Computed values

Compound	Space group	System	Theory	Remark	Result	measured
InGaS3	No. 9	(010) surface plane, d_slab = 6.7 Å	GGA-PBEsol	-	electron affinity 4.8 eV	-
ordered In0.6Ga0.4	No. 139	substitutional Mg on the In site (Mg_In) (12-fold site), 1-in-15 replacement	GGA-PBE	doubtful	substitution energy -0.1 eV	-
L12 AuCu3	No. 221	(111) surface plane, d_slab = 4.3 Å	EAM (force field)	-	surface energy 1.3 J/m²	-
ordered In0.5Ga0.5	No. 221	(110) surface plane, d_slab = 7.5 Å	GGA-PBE	-	density of states within about 0.2 eV of the Fermi level 0.469 states/eV per atom	-
ordered In0.5Al0.5Se0.5Te0.5	No. 156	2D sheet, thickness of 3 layers	PBE0@PBE	doubtful	electron affinity 4.3 eV	-
VCo2Ni	R-3m	-	WC	-	density of states within about 0.4 eV of the Fermi level 0.904 states/eV per atom; spin polarisation near the Fermi level -13.73 %; largest spin moment on one atom 0.380 μB	-
Si2CGe	R3m	(11-20) surface, 8.8 Å film	GGA-PBE	doubtful: it includes the strain energy of another functional's geometry	surface energy 1.1 J/m²	-
ZrMoTe8	No. 89	(100) surface plane, d_slab = 6.5 Å	vdW-DF-C09	-	surface energy 0.3 J/m²	-
LiAlSi	P4/nmm	(001) surface, 13.2 Å film	rev-vdW-DF2	-	work function 3.4 eV	-
rock-salt lead sulfide	No. 225	(001) surface plane, d_slab = 11.7 Å	GGA-PBEsol	-	electron affinity 3.3 eV	PbS (Fm-3m): electron affinity = 4.6 eV (300 K)
2H-tungsten diselenide	-	substitutional Bi on the Se site (Bi_Se), 1-in-16 replacement	PBE+D3(BJ)	-	lattice constant a 3.281 Å; lattice constant c 13.00 Å; mean distance from the doped site to its 3 nearest neighbours 2.863 Å; change in volume per atom 1.990 %	-
2H-silver	-	-	GGA-PBEsol	-	lattice constant a 2.849 Å; lattice constant c 4.736 Å; density 10.76 g/cm³; mean distance to the nearest neighbour 2.849 Å; shortest distance between two atoms 2.849 Å	a = 2.93, c = 4.79 Å (diffraction); Ag (Fm-3m): density = 10524 kg/m³ (293 K, purest)
ordered SnS0.5Se1.5	No. 7	2D sheet, thickness of 2 layers	optB88-vdW	doubtful	electron effective mass 0.32 electron masses	-
NbRh	No. 123	(110) surface plane, d_slab = 10.0 Å	GGA-PBEsol	-	work function 4.4 eV	-
Nb2O5 (niobium pentoxide)	No. 55	substitutional N on the O site (N_O) (site 3 of 3), 1-in-20 replacement	GGA-PBEsol	-	net spin moment of the cell 1.004 μB; largest spin moment on one atom 0.462 μB	-
Cu2NF	No. 115	-	r²SCAN	-	lattice constant a 2.893 Å; lattice constant c 5.546 Å	-
trigonal Te	P3121	(10-11) surface, 14.8 Å film	MACE-MPA-0 (machine-learned potential)	doubtful	surface energy 0.4 J/m²	-
Hf2ZrS2Se4	No. 8	2D sheet, thickness of 2 layers	TPSS	doubtful	electron effective mass 0.41 electron masses	-
Ag5Pb2O6	No. 162	neutral Pb on the Ag site (Pb_Ag) (3-fold site), 26-atom simulation cell	GGA-PBE	-	density of states within about 0.4 eV of the Fermi level 0.168 states/eV per atom	-
TaWO4	Cmmm	Br substituting for O (next to 2 Ta and 1 W), 6.25% Br	r²SCAN	-	lattice constant a 7.245 Å; lattice constant b 6.878 Å; lattice constant c 2.891 Å; mean distance from the doped site to its 3 nearest neighbours 2.491 Å; change in volume per atom 5.615 %	-
4H-silicon carbide	No. 186	(10-10) surface plane, 8.0 Å thick hydrogen-passivated film	PBE+D3	-	ionization energy 5.0 eV	-
GaAlB2N4	P3m1	neutral B-on-Ga antisite, 32-atom cell, from the pure elements	GGA-PBEsol	doubtful: it includes the strain energy of another functional's geometry	formation energy -3.0 eV	-
Pt3NiGeSi3	Pm	In substituting for Si (next to 2 Ge, 1 Ni and 5 Pt), 1 in 12	r²SCAN	doubtful: it includes the strain energy of another functional's geometry	substitution energy 0.3 eV	-
YScSiO5	No. 5	neutral Y interstitial (Y_i), relative to the pure elements, supercell of 32 atoms	r²SCAN+rVV10	doubtful: it includes the strain energy of another functional's geometry	formation energy 4.1 eV	-
ordered Ga0.5Al0.5N	No. 156	(11-20) surface plane, d_slab = 7.9 Å	GGA-PBE	-	surface energy 1.9 J/m²	-
TiSi2-type titanium digermanide	-	(001) surface plane, d_slab = 10.9 Å	GGA-PBEsol	-	density of states within about 0.2 eV of the Fermi level 0.733 states/eV per atom	-
ordered Si2.5Ge0.5N4	No. 166	-	PBE+D2	doubtful: it includes the strain energy of another functional's geometry	energy of mixing from Ge3N4 and Si3N4 in the Fd-3m structure 38.85 meV/atom	-
ordered Cd0.75Zn0.25Te	No. 38	-	GGA-PBEsol	-	formation energy -0.4 eV per atom	-
AgCuIn4	No. 97	-	GGA-PBE	without LO-TO splitting	highest zone-center phonon 161 cm⁻¹	-
α-titanium trichloride	-	2D sheet, 1 layer thick	PBE+D3(BJ)	-	work function 5.2 eV	-
YMn6Sn2Si2Ge2	No. 191	-	PW91	-	density of states within about 0.4 eV of the Fermi level 0.561 states/eV per atom; spin polarisation near the Fermi level 1.83 %; largest spin moment on one atom 2.091 μB	-
ordered In1.5Al1.5N2P	No. 156	-	MACE-MPA-0 (machine-learned potential)	-	elastic constant C44 43.99 GPa; Poisson's ratio (Hill average) 0.315; Vickers hardness (empirical estimate) 6.934 GPa	-